| formula | space group | system | functional | remark | result | experiment |
|---|---|---|---|---|---|---|
| L12 Cu3Pd | Pm-3m | - | DFT (PBEsol) | - | density of states N(E) averaged over approximately EF ± 0.4 eV 0.368 states/eV per atom; ΔH_mix from the Fm-3m end members Pd and Cu -98.10 meV/atom | - |
| BiCuSeO | P4/nmm | (100) surface, 4.0 Å film | DFT (PBEsol) | doubtful: it includes the strain energy of another functional's geometry | surface energy γ 0.44 J m-2 | - |
| monoclinic ZnTiMoO6 | Cm | (010)-oriented surface, 7.3 Å thick | DFT (LDA) | - | ionisation energy 7.08 eV | - |
| monoclinic Hf2ZrS2Se4 | Cm | free-standing 2D crystal, 2 ML | rVV10 | - | cleavage energy Ecl 0.39 J m-2 | - |
| monoclinic Ga3AlO6 | Cm | neutral aluminum-on-gallium antisite defect (Al(Ga)) (site 1 of 3), calculated in a cell of 30 atoms | DFT (PBEsol) | - | average outward displacement of the defect's nearest neighbors -0.058 Å; largest displacement magnitude among host-lattice atoms 0.081 Å | - |
| quartz (silicon(IV) oxide) | P3221 | neutral oxygen self-interstitial (O(i)), 27-atom supercell, O-rich conditions | MACE-MPA-0 (machine-learned potential) | - | defect formation enthalpy ΔHf 2.02 eV | - |
| InSbTe3 | - | bismuth substitutional on tellurium (Bi(Te)) (next to 3 In and 3 Sb) in a sheet, on 1 of 12 sublattice sites | DFT (PBE) | - | substitutional energy 0.98 eV | - |
| MgLaAuAl | F-43m | (110) surface, 12.7 Å film | DFT (PBE) | - | computed E_gap 0.00 eV | - |
| monoclinic Ge4S2TeSe | Cm | - | GLLB-SC | doubtful | effective mass of electrons 0.25 m₀ | - |
| Cd2Zn3S5 | Cm | neutral Zn interstitial, 30-atom cell | HSE06@PBE | - | computed maximum gap around the Fermi energy 1.324 eV; computed energy separation between the highest filled and lowest empty states 1.324 eV | - |
| trigonal GeSi4C | P3m1 | neutral carbon vacancy defect (Vac(C)), supercell size: 24 atoms, reference: pure elements | DFT (PBE) | - | defect formation enthalpy ΔHf -1.35 eV | - |
| monoclinic niobium(IV) telluride | C2/m | (010)-oriented surface, 5.4 Å thick | DFT (PBE) | - | E_vac − EF 5.14 eV | - |
| rhombohedral CuCdHf2O6 | R3 | - | r2SCAN+rVV10 | doubtful: it includes the strain energy of another functional's geometry | ΔEf -2.67 eV atom⁻¹ | - |
| monoclinic CrMnAlSb | P21 | (001)-oriented surface, 9.9 Å thick | r2SCAN+rVV10 | - | density of states N(E) averaged over approximately EF ± 0.2 eV 0.593 states/eV per atom; spin polarization around the Fermi energy -27.89 %; maximum local spin moment 3.598 μ_B | - |
| tetragonal zirconium(IV) oxide | - | - | DFT (PBEsol) | doubtful | a 3.576 Å; c-axis lattice parameter 5.166 Å; ⟨dNN⟩ 2.068 Å | a = 5.11 Å (tetragonal, face-centred fluorite-type cell) |
| orthorhombic Ga2AlSb3 | Imm2 | (010)-oriented surface, 6.5 Å thick | DFT (PBEsol) | - | E_vac − EF 4.83 eV | - |
| MoWTe4 | - | free-standing 2D crystal | DFT (LDA) | - | computed E_gap 1.22 eV | - |
| TiSiC2 | P3m1 | N substituting for C (next to 1 Si and 3 Ti), under -1.5% of biaxial strain in the (0001) plane (on the ordered crystal's own axes), 1 in 16 | DFT (LDA) | - | computed maximum gap around the Fermi energy 1.015 eV; computed energy separation between the highest filled and lowest empty states 0.000 eV | - |
| emplectite CuBiS2 | - | - | DFT (PBEsol) | - | a 6.165 Å; cell length b 3.879 Å; c-axis lattice parameter 14.18 Å | a = 6.134, b = 3.911, c = 14.548 Å (diffraction, on the paper's own axes) |
| PbSeO3 | P21/m | sheet, 1 layer | PBE0@PBE | - | EA 1.59 eV | - |
| rhombohedral AsP | R3m | (11-20)-oriented surface, 5.4 Å thick | revTPSS | doubtful: it includes the strain energy of another functional's geometry | surface energy γ 0.52 J m-2 | - |
| rhombohedral ScZnAlO4 | R3m | (11-20)-oriented surface, 6.5 Å thick | DFT (PBE) | - | EA 2.74 eV | - |
| monoclinic InAl5As6 | Cm | neutral aluminum vacancy defect (Vac(Al)) (site 4 of 5), calculated in a cell of 36 atoms | DFT (PBEsol) | - | average outward displacement of the defect's nearest neighbors -0.248 Å; largest displacement magnitude among host-lattice atoms 0.504 Å | - |
| monoclinic Al3PAs2 | Cm | - | DFT (PBEsol) | doubtful: it includes the strain energy of another functional's geometry | ΔEf -0.47 eV atom⁻¹ | - |
| hexagonal tungsten dinitride (WN2) | P63/mmc | (11-20)-oriented surface, 4.4 Å thick | DFT (PBEsol) | - | E_vac − EF 3.98 eV | - |
| theta-aluminum(III) oxide | C2/m | (100)-oriented surface, 11.6 Å thick | PBEsol+D3 | - | computed smallest direct gap 4.241 eV | bulk Al2O3 (α, R-3c): band gap 8.8 eV (direct) |
| gold (Au) | - | (111)-oriented surface, 16.5 Å thick | revPBE+D3(BJ) | - | E_vac − EF 5.17 eV | work function 5.31 eV (fcc, (111) face) |
| gallium mononitride (GaN) | - | (11-20)-oriented surface, 8.0 Å thick | PBE0@PBE | - | EA 3.36 eV | GaN (P63mc): electron affinity 4.06 eV (approximate) |
| orthorhombic CdHgZnTe3 | Imm2 | - | DFT (r2SCAN) | - | a 4.522 Å; cell length b 4.530 Å; c-axis lattice parameter 19.34 Å; mass density 6.383 g/cc; ⟨dNN⟩ 2.752 Å; minimum interatomic distance 2.678 Å | - |
| trigonal Ge2InSbTe5 | P3m1 | bismuth substitutional on tellurium (Bi(Te)) (site 3 of 5), on 1 of 20 sublattice sites | r2SCAN+rVV10 | - | substitutional energy 0.66 eV | - |
| trigonal CsScMoWO8 | P3m1 | - | DFT (LDA) | - | effective mass of electrons 1.22 m₀ | - |
| Al8As7Sb | C2 | Hg substituting for Al (site 2 of 4), 1 in 16 | optB88-vdW | - | computed maximum gap around the Fermi energy 1.171 eV; computed energy separation between the highest filled and lowest empty states 0.000 eV | - |